Computed values

Task: estimate the r2SCAN meta-GGA result for antifluorite ReK2Br6 [Fm-3m] ((001) plane strained biaxially by -1.2%) (remark: not the ground state).
Answer: calculated band gap 1.60 eV

Task: estimate the PBE0@PBE result for MgSn5O6 [P4mm].
Answer: calculated band gap 1.53 eV

Q: What does HSEsol give for WO3 [Pm-3m]?
A: The calculated band gap is 1.64 eV.
Measurements on WO3 (P21/c) find a band gap of 2.8 eV (approximate).

Task: estimate the mBJ result for ordered Ga0.5Al0.5N [P3m1].
Answer: calculated band gap 3.43 eV

Q: What does revPBE give for a nanosheet of ordered Hf0.5Ti0.5STe0.25Se0.75 (uniaxial Δa/a0 = -0.75%, with a the shortest lattice vector) (remark: doubtful: the gap is so narrow that the bands may be crossed or inverted)?
A: The calculated band gap is 0.04 eV.

Q: What does LAK give for AlB3Sb4 [Imm2]?
A: The calculated band gap is 0.00 eV.

Q: What does GGA-PBE give for YScAlN3 [P3m1]?
A: The calculated band gap is 0.37 eV.

Task: estimate the PBE0@PBE result for Cs2Pb2ClBr5 [Fmm2] (-2.4% biaxial strain in the (010) plane).
Answer: calculated band gap 2.87 eV

Task: estimate the GGA-PBE result for ordered AuGa0.5Al1.5 [Pmmm] (pressurized to 3 GPa).
Answer: calculated band gap 0.00 eV

Task: estimate the HSE06@PBE result for ordered Cd0.75Zn0.25S [Cm] (+2.4% strain along [100], no Poisson relaxation).
Answer: calculated band gap 2.10 eV

Q: What does optB86b-vdW give for InH2F [P4/mmm] (+1.5% strain along [001], no Poisson relaxation)?
A: The calculated band gap is 0.00 eV.

Q: What does PBEsol+SOC give for rock-salt YS [Fm-3m]?
A: The calculated band gap is 0.00 eV.
Experiment gives it a band gap of 0 eV (a metal, no gap).

Q: What does revTPSS give for HfTi2BaO6 [P4/mmm]?
A: The calculated band gap is 0.00 eV.

Task: estimate the DFT-LDA result for HfZrS4 [P-3m1] (-0.8% biaxial strain in the (0001) plane).
Answer: calculated band gap 0.45 eV

Task: estimate the GGA-PBEsol result for monoclinic ZrO2 [P21/c] (+2.4% uniaxial strain along [100], other dimensions held).
Answer: calculated band gap 3.55 eV
Experimentally, unstrained ZrO2 (P21/c) has a band gap of 5.5 eV.

Task: estimate the WC result for NiFe5Te6 [P-3m1].
Answer: calculated band gap 0.00 eV

Q: What does HSE06@PBE give for MoSSe [P63mc]?
A: The calculated band gap is 1.11 eV.
Measurements on MoSSe (P3m1) find an optical gap of 1.68 eV (film, 1 layer, photoluminescence).

Q: What does rev-vdW-DF2 give for ScGe2SbTe5 [P3m1] (+2% biaxial strain in the (0001) plane)?
A: The calculated band gap is 0.34 eV.

Task: estimate the DFT-LDA result for rhombohedral MoS2 ((0001) plane strained biaxially by -0.5%).
Answer: calculated band gap 0.70 eV

Task: estimate the GGA-PBEsol result for PdTiSi2 [Pmc21] (-3.6% strain along [001], no Poisson relaxation).
Answer: calculated band gap 0.00 eV

Task: estimate the GGA-PBE result for ordered Sn0.1Ge0.1Si0.8 [R3m] ((0001) plane strained biaxially by -0.75%).
Answer: calculated band gap 0.00 eV

Q: What does HSE06 hybrid DFT give for TiO2 [Fd-3m] (at 1.5 GPa)?
A: The calculated band gap is 4.92 eV.
When TiO2 (TiO2(B)) is measured, the band gap is 3.0 eV (n-type).

Q: What does HSE06 hybrid DFT give for MoPbO5 [Amm2]?
A: The calculated band gap is 1.09 eV.

Q: What does WC give for Ti2PbSrO6 [Amm2]?
A: The calculated band gap is 2.29 eV.
In the lab, Pb0.5Sr0.5TiO3 (alloy) shows an optical gap of 3.55 eV (film).

Q: What does PBE0@PBE give for WO2Br2 [Pmma]?
A: The calculated band gap is 2.48 eV.

Q: What does r²SCAN0 give for GeSSe [C2]?
A: The calculated band gap is 3.50 eV.

Task: estimate the PBE0@PBE result for Sr3GaPO7 [P63mc].
Answer: calculated band gap 5.37 eV

Task: estimate the r²SCAN+D3(BJ)-ATM result for wurtzite ZnO (uniaxial strain ε = +1% along [1-100]).
Answer: calculated band gap 1.23 eV
In experiments on unstrained ZnO (wurtzite, P63mc), the band gap is 3.2 eV.

Task: estimate the MS2 result for ZnLi [P4/mmm].
Answer: calculated band gap 0.00 eV

Q: What does GGA-PBEsol give for olivine CdLiPO4 (-2.25% strain along [100], no Poisson relaxation)?
A: The calculated band gap is 3.42 eV.

Task: estimate the GW (G₀W₀@PBEsol) result for GaInO3 [P63/mmc].
Answer: calculated band gap 2.51 eV
Experimentally, GaInO3 (β-Ga2O3 type, C2/m) has a band gap of 3.3 eV (approximate).

Q: What does HSE06@PBE give for cassiterite (SnO2) (-3% strain along [001], no Poisson relaxation)?
A: The calculated band gap is 3.16 eV.
As measured, unstrained SnO2 (tetragonal, P42/mnm) has a band gap of 3.6 eV.